## MgCdO2 (space group P3m1), lattice parameters set to MgZnO2 values
AM05 results
elastic stiffness c11: 200.2 GPa
elastic stiffness c12: 204.8 GPa
elastic stiffness c13: 209.3 GPa
elastic stiffness c33: 192.8 GPa
elastic stiffness c44: 9.74 GPa

## 1T-vanadium(IV) telluride, +1% strain applied along the [0001] axis
PBE+rVV10L results
near-Fermi-level density of states (DOS, window half-width ≈ 0.2 eV): 0.673 states/eV per atom
mean carrier speed at the Fermi energy: 3.288 10⁵ m/s
spin polarisation of the electronic states near the Fermi level: 1.09 %
largest local spin magnetic moment μ_spin: 0.716 μB

## HfZr2TiO8 (space group Cm), -3.6% axial strain along [100] at fixed cross-section
r2SCAN meta-GGA results
calculated energy band gap: 3.32 eV

## Be8Mn4Pd (space group I4/mmm)
DFT (PBE) results
net magnetic moment μ: 0.00 μB per atom

## In2Ga2SSe3 (space group P3m1), biaxial ε∥ = -3%, (0001) plane
PBE+D3(BJ) results
calculated lowest direct bandgap: 1.140 eV

## Zn2PI, 2D sheet
PW91+SOC results
remark: doubtful
ionization potential (IP): 4.39 eV

## GeZrTa2O8 (space group P-4m2)
DFT (PBE) results
ΔHf: -2.49 eV/atom

## InAlSb2 (space group P3m1), biaxial ε∥ = -1%, (0001) plane
PET-OMAD-S+D3(BJ) (machine-learned potential) results
lowest zone-center optical phonon frequency (negative if imaginary): 35.49 1/cm

## stannite-type copper cadmium tin selenide
DFT (PBEsol) results
average volume per atom: 24.1 Å3/atom
experiment: volume = 24.26 Å³/atom (diffraction)

## phenacite-type trigermanium tetranitride, P63/m starting geometry
DFT (PBE) results
average volume per atom: 12.7 Å3/atom

## TiC (titanium(IV) carbide) (space group P3m1)
PW91 results
remark: doubtful: it includes the strain energy of another functional's geometry
ΔHf: 0.00 eV/atom
experiment: TiC (Fm-3m): formation enthalpy = -184.5 kJ/mol, or -0.9561 eV/atom (298 K)

## AuCu5Sn6 (space group P-3m1), +1.5% strain applied along the [0001] axis
r2SCAN+rVV10 results
near-Fermi-level density of states (DOS, window half-width ≈ 0.4 eV): 0.309 states/eV per atom

## TaWMo2P4 (space group Pmm2)
PET-OMat-S (machine-learned potential) results
lowest zone-center optical phonon frequency (negative if imaginary): 72.94 1/cm

## Al4PAs3 (space group Cm)
GFN1-xTB (tight binding) results
Debye temperature derived from elastic moduli: 353.2 K

## α-MoB2 (space group P6/mmm), +2.25% shear strain between [0001] and [11-20]
DFT-LDA results
remark: doubtful: differences from other cells or methods may come from unequal k-meshes, smearings or other settings; without LO-TO splitting
maximum zone-center phonon frequency (no LO-TO splitting): 860 1/cm

## CrFe2 (space group Fmmm), biaxial ε∥ = -0.5%, (001) plane
DFT (PBEsol) results
largest Cr–ligand distance in the first coordination shell: 2.428 angstrom
strain component in the direction normal to (001): 0.392 %